Within r²SCAN, the (100) facet of monoclinic Bi2 O10 Se3 (C2/c, No. 15) (outermost layer O, subsurface O and Bi) is found to have an E_surf of 0.39 J/m^2.
The dilute limit of Cu doping in tetragonal Pd1 Ta1 (P4/nmm, No. 129) was studied in r²SCAN (remark: it replaces Pd), where its dissolution enthalpy under solute-saturated conditions equals 0.25 eV and its ΔV equals -2.6 Å³ per solute atom.
Within r²SCAN+rVV10 with HSE06 band edges, a missing Cu atom in monoclinic Al1 Cd1 Cu1 Te3 (Cm, No. 8) is found to have a (0/-) level relative to the valence band maximum of 0.04 eV and a (0/-) level's depth below the conduction band minimum of 1.47 eV.
Within r²SCAN with HSE06 band edges, S replacing N in rhombohedral C3 N6 Y2 (R3̄c, No. 167) (atomic chemical potentials pinned by the products of host decomposition) is found to have an E_form (EF at midgap) of 2.81 eV.
Mg2NiO3 (C2/m) was studied in r²SCAN+U, where its calculated direct gap Eg^dir equals 4.17 eV.
Within r²SCAN, the (100) facet of B2 YbCd (outermost layer a half-occupied layer of Cd, subsurface Yb) is found to have an outward displacement of the outermost Cd atoms relative to the slab centre of -0.04 Å.
Sb replacing Ga in ZB GaAs (at the allowed chemical potentials that minimize its formation energy) was studied in r²SCAN with HSE06 band edges, where its E_form (EF at midgap) equals 1.61 eV.
Within r²SCAN, the (210) facet of cubic LaTiO₃ (Pm3̄m, No. 221) (outermost layer LaO, subsurface TiO₂ and, on the other side, outermost layer TiO₂, subsurface LaO) is found to have an avg. surface energy γs of 1.36 J/m^2 and a half the trace of the mean surface stress tensor (tensile positive) of 1.9 N/m.
Within r²SCAN with HSE06 band edges, Ta in an interstitial position in rhombohedral YOF (R3̄m, No. 166) (remark: further charges may be stable) is found to have a zero-phonon line for hole capture in charge state +2 of 3.56 eV, a reorganisation energy λ for hole capture by a centre of charge +2 of 0.80 eV, a mean energy of the phonons coupled to hole capture by a centre of charge +2 of 59 meV, a lower limit of the Huang-Rhys parameter for hole capture at q = +2 of 13.5, a classical NMP hole-capture barrier (initial charge state +2) of 2.37 eV and an emission peak energy for radiative hole capture in charge state +2 of 2.76 eV.
As measured, Ca2 N1 (R-3m) has a volume of 24.02 Å³/atom (298 K, diffraction). rhombohedral Ca2 N1 (R3̄m, No. 166) was studied in r²SCAN+rVV10, where its average volume per atom equals 23.7 A^3/atom.
N replacing S in monoclinic Al1 Cu2 Ga1 S2 Se2 (C2, No. 5) was studied in r²SCAN with HSE06 band edges (remark: further charges may be stable), where its (0/-) level relative to the valence band maximum equals 0.46 eV and its (0/-) level's depth below the conduction band minimum equals 1.71 eV.
Interstitial O in CaSeO4 (I41/a) was studied in DD-RSH-CAM, where its (2+/+) level relative to the valence band maximum equals 3.12 eV, its (2+/+) level's depth below the conduction band minimum equals 5.00 eV, its (+/0) level relative to the valence band maximum equals 3.24 eV, its (+/0) level's depth below the conduction band minimum equals 4.88 eV, its (0/2-) level relative to the valence band maximum equals 5.54 eV and its (0/2-) level's depth below the conduction band minimum equals 2.58 eV.